Crystal	Symmetry	Case	Functional	Remark	Result	observed
CuPt-ordered GaP0.5As0.5	-	-0.5% biaxial strain in the (0001) plane	MS0	-	volume per atom 21 A^3/atom	-
Y6InGa2P3	C2/m, monoclinic	-	LDA	-	density of states within about 0.4 eV of the Fermi energy 0.492 states/eV per atom	-
chalcopyrite AgInS2	I-42d, tetragonal	-3% biaxial strain in the (001) plane	GAM	-	volume per atom 26 A^3/atom	unstrained AgInS2 (I-42d): volume 24.16 Å³/atom (diffraction)
In3AlO6	P-6m2	+1.6% uniaxial strain along [11-20], other dimensions held	HSE	-	calculated energy gap 2.7 eV	-
In3NPAs	P3m1	-	GGA-PBEsol	-	density of states within about 0.2 eV of the Fermi energy 0.122 states/eV per atom; G_Hill 27.49 GPa; Young's modulus (Voigt–Reuss–Hill average) 73.14 GPa; single-crystal elastic constant C11 109.0 GPa; single-crystal elastic constant C12 51.38 GPa; single-crystal elastic constant C13 47.03 GPa	-
Hf2SnPtSe8	P3m1, trigonal	-	rVV10	-	lowest optical-branch frequency at the BZ center (negative for an imaginary mode) 14.71 cm⁻¹	-
ordered InP0.5Sb0.5	R3m, rhombohedral	-	v2-sregTM	-	calculated energy gap 0.0 eV	-
BaSiF6	Fm-3m, cubic	-	PET-MAD-S 1.6 (machine-learned potential)	-	lowest optical-branch frequency at the BZ center (negative for an imaginary mode) -48.50 cm⁻¹	-
ZrPtPdZn	Imm2	on the lattice of ZrPtNiZn	HSEsol	without LO-TO splitting	highest Γ-point phonon frequency 223 cm⁻¹	-
K3ClBr2	P-3m1, trigonal	-	HSE	-	calculated energy gap 5.6 eV	-
Hf2PdAu	Fm-3m, cubic	-	PET-OMat-S (machine-learned potential)	-	bulk modulus 146 GPa	-
CdHfF6	Fm-3m, cubic	-	HSE	-	calculated Eg (direct) 8.438 eV	-